Computed values

formula, space group, case, theory, remark, volume [Å³/atom], expt.
cubic NaAg3I4, "P-43m, #215", -, PET-MAD-S 1.6 (machine-learned potential), -, 37, -
BiCuSeO, P4/nmm, at 10 GPa, PET-OMat-S (machine-learned potential), -, 16, -
HfZrW2Mo2, Imm2, +1.5% biaxial strain in the (001) plane, PET-MAD-S 1.6 (machine-learned potential), -, 18, -
α-Li2O, -, -, LAK, -, 8, volume = 8.23 Å³/atom (diffraction)
PtPdSi2, Pmn21, -, PBE, -, 15, -
KO4Cl, F-43m, at 3 GPa, SevenNet-0+D3(BJ) (machine-learned potential), -, 16, KO4Cl (F-43m) at ambient pressure: volume = 17.37 Å³/atom (diffraction)
MnFePtCo9, P3m1, -, SevenNet-0 (machine-learned potential), -, 11, -
cubic ordered Al0.25Ga0.75Sb, "P-43m, #215", -, PET-MAD-S 1.6 (machine-learned potential), -, 29, -
trigonal Sn3Pb3Si2, "P3m1, #156", -, PBE, -, 35, -
hexagonal ordered Si0.5Sn0.5, "P6_3mc, #186", under 2 GPa pressure, CHGNet 0.3.0 (machine-learned potential), -, 27, -
CoAl3, P4/mmm, -, PBE, -, 14, -
monoclinic ordered Hg2Sn0.5Ge0.5Se4, "C2, #5", uniaxial strain ∥ [010]: +2.4%, r2SCAN, -, 28, -
rhombohedral TiZr2Si, "R-3m, #166", -, SevenNet-l3i5 (machine-learned potential), not the ground state, 18, -
monoclinic ordered In0.5Al0.5Se, "Cm, #8", uniaxial strain ∥ [100]: +1%, PBE+D3(BJ), -, 24, -
full-Heusler NbFe2Al, Fm-3m, -, optB86b-vdW, -, 13, -
wurtzite GaN, P63mc, -, PBE+D3(BJ), -, 12, volume = 11.52 Å³/atom (diffraction)
cubic NiSi, "F-43m, #216", -, GFN1-xTB (tight binding), -, 18, NiSi (Pnma): volume = 12.15 Å³/atom (diffraction)
CrVS4, P2/m, +2% biaxial strain in the (001) plane, PBE+D3(BJ), -, 16, -
V2AlC MAX phase, -, uniaxial strain ∥ [11-20]: +2.4%, r2SCAN, -, 12, -
monoclinic InSbS3, "Cm, #8", under 0.5 GPa pressure, PBE+D3, -, 30, -
trigonal Mg2ZnO3, "P-3m1, #164", "(0001) biaxial strain, ε = +1%", PBEsol, -, 10, -
InAs, -, uniaxial strain ∥ [111]: +1.5%, PBEsol, -, 28, unstrained InAs (F-43m): volume = 27.79 Å³/atom (diffraction)
orthorhombic Ge2SiC, "Pmm2, #25", -, GFN1-xTB (tight binding), -, 18, -
orthorhombic MnFe2Co, "Pmmm, #47", uniaxial strain ∥ [100]: -2.25%, PBE, -, 11, -